DFT results

crystal	space group	case	expt.	theory	remark	volume [Å³/atom]
oxygen	P4$_2$/mnm, no. 136	P = 4.5 GPa	-	LDA	-	11.2
molybdenum trioxide	P-42$_1$m, no. 113	-	MoO3 (Pnma): volume 12.68 Å³/atom (293 K, diffraction)	PBEsol	-	14.0
Pd9AlIn2	Immm	-	-	PBEsol	-	15.2
rhombohedral bismuth telluride	R-3m, no. 166	-	volume 33.87 Å³/atom (diffraction)	optB88-vdW	-	36.6
intermetallic Ni$_5$Al$_3$	Cmmm, no. 65	+1% biaxial strain parallel to (100)	-	EAM (force field)	-	11.2
calcium palladium phosphide CaPd$_2$P$_2$	P4/mmm, no. 123	-	-	PBEsol	-	16.5
Y$_4$CSeS$_2$	P2/m, no. 10	-	-	MS-PBEl	-	21.1
intermetallic Cu$_3$Ni	Pm-3m, no. 221	-	-	LAK	-	11.9
antiperovskite Y$_3$AlC	-	-	-	PET-OMAD-S (machine-learned potential)	-	22.6
tetragonal strontium carbide	I4/mmm, no. 139	-3% biaxial strain parallel to (001)	unstrained SrC2 (I4/mmm): volume 19.09 Å³/atom (diffraction)	PBEsol	-	17.4
SnGeO$_4$	Cmmm, no. 65	-	-	r²SCAN	-	10.7
Ta$_2$V$_2$Si$_4$SbP$_3$	I4mm, no. 107	-	-	SevenNet-0 (machine-learned potential)	-	15.1
barium gold zinc arsenide Ba$_3$Au$_2$Zn$_2$As$_4$	P-3m1, no. 164	uniaxial strain ε = +3% along [1-100]	-	HSE06	-	26.7
intermetallic HfZrIn	P4/nmm, no. 129	-2.4% biaxial strain parallel to (110)	-	BEEF-vdW	-	22.7
intermetallic Mg$_3$Cu$_2$Ag$_3$	P-62m, no. 189	-	-	r²SCAN	-	16.6
Cd2MnS3	P63mc	+3% biaxial strain in the (11-20) plane	-	PBEsol	not the ground state	24.1
beryllium zinc oxide BeZn$_3$O$_4$	I-42m, no. 121	P = 5 GPa	-	HSE06	-	10.1
potassium gallium yttrium oxide K$_2$GaYO$_4$	P2/m, no. 10	-	-	r²SCAN	-	14.1
TeSe$_2$	R-3m, no. 166	+3% biaxial strain parallel to (0001)	-	vdW-DF-C09	-	28.4
intermetallic MgZr$_3$	I4/mmm, no. 139	+1.5% biaxial strain parallel to (001)	-	HSE06	-	22.8
calcium magnesium oxide Ca$_2$MgO$_3$	P-3m1, no. 164	-	-	SevenNet-0 (machine-learned potential)	-	12.6
Al5PAs2Sb2	Imm2	-	-	HSE06	-	24.8
CsCl-type YAg	-	-	volume 23.52 Å³/atom (diffraction)	LDA	-	22.1
Ag$_2$SiSTe$_2$	Cmc2$_1$, no. 36	-	-	r²SCAN	-	26.9